Calculated properties

Sb2Se3 (Pnma), -4.5% uniaxial strain along [001] / PET-OMat-S+D3(BJ) (machine-learned potential) / mean atomic volume 26.0 Å3/atom; vs experiment: unstrained Sb2Se3 (Pnma): volume = 26.92 Å³/atom (diffraction)
Ca$_3$W$_2$O$_9$ (R$\bar{3}$c) / GGA-PBE (remark: doubtful) / CBM effective mass 7.37 m_0
Hf2NbCr2N5 (R3m), -1% biaxial strain in the (0001) plane / MACE-MPA-0 (machine-learned potential) / ΔE vs. the undeformed cell 2.616 meV per atom / ⟨σ$_∥$⟩ (tension positive) -4.058 GPa
Cd2Al2O5 (P-3m1), at 4 GPa / rev-vdW-DF2 / unit cell dimension a 3.002 Å / c-axis length 12.46 Å / mass density 6.125 g cm⁻³ / average nearest-neighbour interatomic distance 2.065 Å / mean bond length between the Al site and its 3 nearest neighbours 1.844 Å